Computed values

According to HSE, cubic perovskite strontium manganite has a calculated minimum direct band gap of 1.90 eV. Experimentally, SrMnO3 (4H hexagonal perovskite, P63/mmc) has a band gap of 2.5 eV (film, UV-Vis transmission).
According to r²SCAN, Nb6SnTa (Pm-3) has a CIE L* of 82, a CIELAB a* of 0.00, a color parameter b* of 2 and a CIE 1976 a,b chroma of 2.
According to r²SCAN, Ta4VMo5 (P4/mmm) has an intraband plasma frequency of 7.50 eV, a square root of the mean-square Fermi velocity of 7.52 ×10⁵ m/s, a product of resistivity and mean free path of 7.20 ×10⁻¹⁶ Ω m², a ħω_p,min of 6.94 eV, a maximum plasma frequency of 7.77 eV and a resistivity scaling figure of merit ρλ for the best axis of 6.69 ×10⁻¹⁶ Ω m².
According to r2SCAN+rVV10 shifted to the HSE06 gap, CsLuS2 (P6_3/mmc) has a refractive index n (λ → ∞) of 2.20, a high-frequency dielectric constant of 4.83, a 589 nm refractive index of 2.29, a birefringence in the long-wavelength limit of 0.042, a birefringence value (Δn) at λ = 589 nm of 0.051 and a ν_d of 17.
According to r²SCAN, Bi3O12ScTi3 (Pc) has a bulk modulus of 100 GPa.
According to r²SCAN, Ba2RuIrGa6 (Fm-3m) has a CIE L* of 73, a CIELAB a* of 0.00, a color parameter b* of -1 and a CIE 1976 a,b chroma of 1.
According to r²SCAN, PdRhZnZr (F-43m) has an average volume per atom of 16 Å³/atom.
At the r²SCAN level, Ba2PtSr (Pnna) shows a ρλ figure of merit along the worst transport axis of 99.6 ×10⁻¹⁶ Ω m².